According to DFT (PBE), monoclinic TaSb2 in #12 has a formation energy of -0.14 eV per atom.
At the DFT (r2SCAN) level, orthorhombic Ca2NiSi2 in #63 shows a magnetic moment of 0.00 μB per atom.
According to hybrid DFT (HSE06), trigonal NaCaYF6 in #143 has a calculated least direct gap of 9.96 eV.
According to DFT (PBE), hexagonal ErV2B6 in #191 has a volume of 8.9 Å³ per atom.
According to hybrid DFT (HSE06), orthorhombic Ba2OIBr in #46 has a calculated band gap of 4.20 eV.
At the r2SCAN+rVV10 level, Th2SnS5 in Pbam shows a formation energy of -1.73 eV per atom.
In experiments on KNbO3 (distorted perovskite, Amm2), the density is 4.62 g/cm³. At the DFT (r2SCAN) level, tetragonal KNbO3 shows a density of 4.60 g/cm³ and a cohesive energy of 5.94 eV/atom.
According to G0W0 from HSE06 (with r2SCAN's spin-orbit coupling added), Sr2PdO3 in Immm (start: HSE06) has a least direct gap by G0W0 from HSE06 with spin-orbit coupling of 3.19 eV and an excess of the least direct gap over the band gap by G0W0 from HSE06 with spin-orbit coupling of 0.34 eV.
At the hybrid DFT (HSE06) level, monoclinic LaYS2I2 in #13 shows a calculated least direct gap of 3.81 eV.
According to DFT (r2SCAN), tetragonal Ba2Mn2CuAlP4 in #137 has a density of 4.78 g/cm³, an energy above competing phases of -2 meV/atom and a cohesive energy of 4.12 eV/atom.
According to hybrid DFT (HSE06), trigonal NaLi(BH4)2 in #156 has a formation energy of -0.33 eV per atom.
At the DFT (r2SCAN) level, Na7Li in P-6m2 shows a volume of 35.6 Å³ per atom.
According to r2SCAN+U, rhombohedral ZrVO3(PO4) in #160 has a density of 2.62 g/cm³ and an energy above competing phases of -2 meV/atom.
Measurements on Rb0.5Li0.5F (C2/c) find a volume of 15.92 Å³/atom (diffraction). According to DFT (PBE), orthorhombic ordered Rb0.5Li0.5F in #64 has a volume of 16.7 Å³ per atom.
At the DFT (PBE) level, tetragonal Ta2Te in #129 shows a volume of 22.7 Å³ per atom.
At the DFT (r2SCAN) level, trigonal ThGe2O6 in #162 shows an electronic permittivity by r2SCAN of 3.92.
At the DFT (r2SCAN) level, cubic CeB6 in #221 (remark: the magnetic order is undecided) shows a magnetic moment of 0.00 μB per atom.
According to DFT (r2SCAN), orthorhombic K2PdS2 in #71 has a density of 3.41 g/cm³ and an energy above competing phases of -72 meV/atom.
According to PBEsol+DMFT at 600 K with a fixed double counting, LaCoPO in P4/nmm (double counting: fixed, kelvin: 600) has a magnetic ions' share of the states at the poorer edge of the gap by DMFT, taken as 0 if there is no gap or a wide band sets it of 0.0 %.
According to DFT (r2SCAN), tetragonal BaSr2Ti2O7 in #139 has a volume of 13.3 Å³ per atom.
At the DFT (r2SCAN) level, CaLu4ON4 in P4/nmm shows a density of 10.07 g/cm³, an energy above competing phases of 14 meV/atom and a cohesive energy of 6.42 eV/atom.
According to TASK, trigonal NaBF4 in #152 has a calculated excess of the least direct gap over the band gap in TASK of 0.17 eV.
In the lab, NH4H2PO2 (Cmme) shows a density of 1.634 g/cm³ (298 K). At the r2SCAN+D4 level, orthorhombic NH4H2PO2 in #67 shows a density of 1.69 g/cm³ and an energy above competing phases of 20 meV/atom.
According to DFT (r2SCAN), Ti3Fe9Si4 in Pm-3m has a volume of 11.1 Å³ per atom.